DFT-PBEsol run on Ta-Nb-W-Co compound Ta₂NbWCo₁₂ (I4/mmm), (001) in-plane biaxial strain of +1.6% finished: lattice parameter along the a axis = 7.285 Å, c-axis lattice parameter = 7.060 Å, mass per unit volume = 11.93 g/cm3, mean NN distance = 2.519 Å, minimum first-shell coordination distance d_min of Ta = 2.542 Å, longest Ta–X distance (X = first-shell neighbor) = 2.576 Å
DFT-PBEsol run on CoTe2, sheet finished: lattice parameter along the a axis = 3.561 Å, mean NN distance = 2.513 Å, height difference Δz between the highest and lowest atoms = 2.889 Å
DFT-PBEsol run on Zr-Sn compound Zr₃Sn (Fm3̄m), +4.5% axial strain in the [111] direction finished: lattice parameter along the a axis = 7.043 Å, mass per unit volume = 7.477 g/cm3, mean NN distance = 3.004 Å, minimum first-shell coordination distance d_min of Sn = 3.024 Å, longest Sn–X distance (X = first-shell neighbor) = 3.126 Å, mean ε_trans = -1.194 %
DFT (LDA) run on Mg2Co3Ni3C2 (P-4m2), -3% biaxial strain in the (001) plane finished: lattice parameter along the a axis = 3.598 Å, c-axis lattice parameter = 7.589 Å, mass per unit volume = 7.194 g/cm3, mean NN distance = 1.968 Å, minimum first-shell coordination distance d_min of Ni = 1.800 Å, longest Ni–X distance (X = first-shell neighbor) = 1.887 Å
DFT-PBEsol run on CoPt3Cu2 (P3m1), -3% biaxial strain in the (11-20) plane finished: lattice parameter along the a axis = 2.641 Å, c-axis lattice parameter = 12.46 Å, mass per unit volume = 16.54 g/cm3, mean NN distance = 2.503 Å, minimum first-shell coordination distance d_min of Co = 2.421 Å, longest Co–X distance (X = first-shell neighbor) = 2.760 Å
DFT-PBE run on HgZnO2 (Cmmm), +2.4% uniaxial strain along [100] finished: lattice parameter along the a axis = 8.244 Å, cell length b = 9.234 Å, c-axis lattice parameter = 3.364 Å, mass per unit volume = 7.729 g/cm3, mean NN distance = 2.066 Å, minimum first-shell coordination distance d_min of Zn = 1.990 Å
DFT-PBEsol run on ZnSiO₃ (Ibam), (100) in-plane biaxial strain of -1% finished: lattice parameter along the a axis = 9.354 Å, cell length b = 10.81 Å, c-axis lattice parameter = 5.441 Å, mass per unit volume = 3.416 g/cm3, mean NN distance = 1.690 Å, minimum first-shell coordination distance d_min of Si = 1.628 Å [experiment: unstrained ZnSiO3 (ilmenite, R-3): density = 5.253 g/cm³ (X-ray density, powder X-ray diffraction)]
DFT (LDA) run on Hf-Au-Al compound Hf₂AuAl₃ (R3̄m), (112̄0) in-plane biaxial strain of -1.2% finished: lattice parameter along the a axis = 5.205 Å, c-axis lattice parameter = 12.43 Å, mass per unit volume = 10.74 g/cm3, mean NN distance = 2.712 Å, minimum first-shell coordination distance d_min of Hf = 3.012 Å, longest Hf–X distance (X = first-shell neighbor) = 3.225 Å
DFT-PBE run on ZrTiN (zirconium titanium nitride) (Cmmm), -2% axial strain in the [010] direction finished: lattice parameter along the a axis = 7.062 Å, cell length b = 7.519 Å, c-axis lattice parameter = 3.191 Å, mass per unit volume = 6.001 g/cm3, mean NN distance = 2.150 Å, minimum first-shell coordination distance d_min of N = 2.125 Å
DFT-PBEsol run on ScGaN₂ (scandium gallium nitride) (R3̄m) finished: lattice parameter along the a axis = 3.105 Å, c-axis lattice parameter = 14.75 Å, mass per unit volume = 5.771 g/cm3, mean NN distance = 2.161 Å, minimum first-shell coordination distance d_min of Sc = 2.200 Å, longest Sc–X distance (X = first-shell neighbor) = 2.200 Å
PBE+D3(BJ) run on VYN₂Br₂ (R3m), at p = 0.5 GPa finished: lattice parameter along the a axis = 3.612 Å, c-axis lattice parameter = 28.22 Å, mass per unit volume = 5.119 g/cm3, mean NN distance = 2.247 Å, minimum first-shell coordination distance d_min of Y = 2.211 Å, longest Y–X distance (X = first-shell neighbor) = 2.337 Å
DFT-PBEsol run on InAlN₂ (indium aluminum nitride) (P3m1) finished: lattice parameter along the a axis = 3.315 Å, c-axis lattice parameter = 10.85 Å, mass per unit volume = 5.460 g/cm3, mean NN distance = 1.972 Å, minimum first-shell coordination distance d_min of In = 2.091 Å, longest In–X distance (X = first-shell neighbor) = 2.188 Å
DFT-PBEsol run on Mn₃PtN (manganese platinum nitride) (R3̄m), at p = 16 GPa finished: lattice parameter along the a axis = 5.208 Å, c-axis lattice parameter = 6.435 Å, mass per unit volume = 12.32 g/cm3, mean NN distance = 1.998 Å, minimum first-shell coordination distance d_min of N = 1.847 Å, longest N–X distance (X = first-shell neighbor) = 1.847 Å
DFT-PBEsol run on TaSiC₂ (P6₃mc), at p = 5 GPa finished: lattice parameter along the a axis = 3.178 Å, c-axis lattice parameter = 10.88 Å, mass per unit volume = 8.133 g/cm3, mean NN distance = 1.940 Å, mean bond length between the Ta site and its 4 nearest neighbours = 2.059 Å
DFT-PBEsol run on Ba₂ZrTiO₆ (barium zirconium titanium oxide) (P4/mmm), at p = 8 GPa finished: lattice parameter along the a axis = 4.036 Å, c-axis lattice parameter = 8.006 Å, mass per unit volume = 6.490 g/cm3, mean NN distance = 2.140 Å
DFT-PBEsol run on SnSi₂CGe₂ (Imm2) finished: lattice parameter along the a axis = 3.616 Å, cell length b = 3.837 Å, c-axis lattice parameter = 16.45 Å, mass per unit volume = 4.835 g/cm3, mean NN distance = 2.226 Å
DFT-PBEsol run on Cs2HgGeBr6 (P4/mmm) finished: lattice parameter along the a axis = 5.485 Å, c-axis lattice parameter = 22.19 Å, mass per unit volume = 5.066 g/cm3, mean NN distance = 2.947 Å, minimum first-shell coordination distance d_min of Hg = 2.744 Å, longest Hg–X distance (X = first-shell neighbor) = 2.922 Å
PBE+D3(BJ) run on rhombohedral WS₂, at p = 0.5 GPa finished: lattice parameter along the a axis = 3.152 Å, c-axis lattice parameter = 17.97 Å, mass per unit volume = 7.987 g/cm3, mean NN distance = 2.406 Å, minimum first-shell coordination distance d_min of W = 2.406 Å, longest W–X distance (X = first-shell neighbor) = 2.407 Å [experiment: WS2 (3R, R3m) at ambient pressure: density = 7.73 g/cm³; WS2 (rhombohedral, R3m) at ambient pressure: a = 3.162, c = 18.5 Å]
DFT-PBEsol run on Co₃O₄ (cobalt oxide) (Fd3̄m), (111) in-plane biaxial strain of +1.6% finished: lattice parameter along the a axis = 8.016 Å, mass per unit volume = 6.215 g/cm3, mean NN distance = 1.904 Å, minimum first-shell coordination distance d_min of O = 1.901 Å, longest O–X distance (X = first-shell neighbor) = 1.918 Å, lattice strain perpendicular to the (111) planes = -1.605 % [experiment: unstrained Co3O4 (cubic, Fd-3m): a = 8.084 Å; unstrained Co3O4 (spinel, Fd-3m): density = 6.07 g/cm³]
DFT (LDA) run on CaSnO₃ (calcium tin oxide) (R3m), at p = 16 GPa finished: lattice parameter along the a axis = 5.480 Å, c-axis lattice parameter = 6.814 Å, mass per unit volume = 5.813 g/cm3, mean NN distance = 2.029 Å, minimum first-shell coordination distance d_min of O = 1.933 Å, longest O–X distance (X = first-shell neighbor) = 1.974 Å [experiment: CaSnO3 (perovskite type, Pnma) at ambient pressure: density = 5.572 g/cm³ (X-ray cell volume)]
DFT-PBEsol run on shandite-type Pb₂Pd₃S₂, +2% axial strain in the [112̄0] direction finished: lattice parameter along the a axis = 5.928 Å, c-axis lattice parameter = 13.76 Å, mass per unit volume = 9.354 g/cm3, mean NN distance = 2.496 Å, minimum first-shell coordination distance d_min of Pd = 2.329 Å, longest Pd–X distance (X = first-shell neighbor) = 2.333 Å [experiment: unstrained Pb2Pd3S2 (laflammeite, monoclinic): density = 9.41 g/cm³ (natural mineral, calculated from X-ray cell)]
DFT-r2SCAN run on forsterite (Mg₂SiO₄), -0.8% axial strain in the [100] direction finished: lattice parameter along the a axis = 10.08 Å, cell length b = 5.974 Å, c-axis lattice parameter = 4.753 Å, mass per unit volume = 3.265 g/cm3, mean NN distance = 1.753 Å, minimum first-shell coordination distance d_min of Si = 1.617 Å [experiment: Mg2SiO4 (Pnma): a = 10.203, b = 5.982, c = 4.752 Å (295 K, diffraction, on the paper's own axes); unstrained Mg2SiO4 (forsterite, Pnma): density = 3.214 g/cm³ (298 K)]
DFT-PBEsol run on TlBiSe₂ (thallium bismuth selenide) (R3̄m) finished: lattice parameter along the a axis = 4.240 Å, c-axis lattice parameter = 22.18 Å, mass per unit volume = 8.240 g/cm3, mean NN distance = 3.011 Å, minimum first-shell coordination distance d_min of Tl = 3.193 Å, longest Tl–X distance (X = first-shell neighbor) = 3.193 Å [experiment: a = 4.24, c = 22.33 Å (rhombohedral, hexagonal axes)]
DFT (LDA) run on Ba₂BiTaO₆ (barium bismuth tantalum oxide) (I4/m), -1.2% axial strain in the [001] direction finished: lattice parameter along the a axis = 5.950 Å, c-axis lattice parameter = 8.481 Å, mass per unit volume = 8.412 g/cm3, mean NN distance = 2.148 Å, minimum first-shell coordination distance d_min of Ba = 2.697 Å, longest Ba–X distance (X = first-shell neighbor) = 2.979 Å
DFT-PBE run on Mn (Fmmm) finished: lattice parameter along the a axis = 2.764 Å, cell length b = 3.996 Å, c-axis lattice parameter = 4.071 Å, mass per unit volume = 8.116 g/cm3, mean NN distance = 2.429 Å, minimum first-shell coordination distance d_min of Mn = 2.429 Å [experiment: Mn (cubic (complex), I-43m): density = 7.44 g/cm³ (295 K)]
DFT (LDA) run on Ru₅Si₃ (ruthenium silicide) (Pbam), +2.4% axial strain in the [001] direction finished: lattice parameter along the a axis = 5.132 Å, cell length b = 9.667 Å, c-axis lattice parameter = 4.091 Å, mass per unit volume = 9.648 g/cm3, mean NN distance = 2.414 Å, minimum first-shell coordination distance d_min of Si = 2.348 Å
DFT-PBE run on Cs₂AuInCl₆ (cesium gold indium chloride) (Pmn2₁) finished: lattice parameter along the a axis = 4.138 Å, cell length b = 10.39 Å, c-axis lattice parameter = 15.59 Å, mass per unit volume = 3.914 g/cm3, mean NN distance = 2.696 Å, minimum first-shell coordination distance d_min of Cl = 2.400 Å
DFT-PBE run on HfTi₂NbN₄ (hafnium titanium niobium nitride) (Pmm2), at p = 1.5 GPa finished: lattice parameter along the a axis = 3.075 Å, cell length b = 4.382 Å, c-axis lattice parameter = 6.184 Å, mass per unit volume = 8.431 g/cm3, mean NN distance = 2.145 Å, minimum first-shell coordination distance d_min of Nb = 2.181 Å
DFT-PBEsol run on murashkoite (FeP) finished: lattice parameter along the a axis = 5.099 Å, cell length b = 3.005 Å, c-axis lattice parameter = 5.709 Å, mass per unit volume = 6.593 g/cm3, mean NN distance = 2.204 Å, minimum first-shell coordination distance d_min of P = 2.204 Å [experiment: a = 5.197, b = 3.099, c = 5.794 Å (orthorhombic MnP-type, 300 K, Pnma setting, diffraction, on the paper's own axes), density = 6.07 g/cm³ (MnP type, 298 K)]
PBE+D3(BJ) run on InB₂As₃ (P6̄m2), at p = 2 GPa finished: lattice parameter along the a axis = 3.389 Å, c-axis lattice parameter = 21.22 Å, mass per unit volume = 5.683 g/cm3, mean NN distance = 2.161 Å, minimum first-shell coordination distance d_min of As = 1.957 Å, longest As–X distance (X = first-shell neighbor) = 2.713 Å
DFT-PBE run on Ti2MnFe (P4/mmm), +1.5% biaxial strain in the (001) plane finished: lattice parameter along the a axis = 3.012 Å, c-axis lattice parameter = 5.898 Å, mass per unit volume = 6.411 g/cm3, mean NN distance = 2.590 Å, minimum first-shell coordination distance d_min of Fe = 2.590 Å, longest Fe–X distance (X = first-shell neighbor) = 2.590 Å
DFT-PBEsol run on HfZr5N6 (P2/m), -1.2% biaxial strain in the (001) plane finished: lattice parameter along the a axis = 5.500 Å, cell length b = 3.173 Å, c-axis lattice parameter = 7.949 Å, mass per unit volume = 8.602 g/cm3, mean NN distance = 2.248 Å, minimum first-shell coordination distance d_min of Zr = 2.256 Å